First-principles data

As measured, Fe3N (P6322) has an ordered moment of 2.2 μB (powder, for Fe, 4.2 K, time-of-flight neutron diffraction). When triiron nitride (Fe3N) [P6_322, no. 182] (parallel spins) is calculated with HSE06 hybrid DFT, the largest spin moment on one atom is 3.016 μB.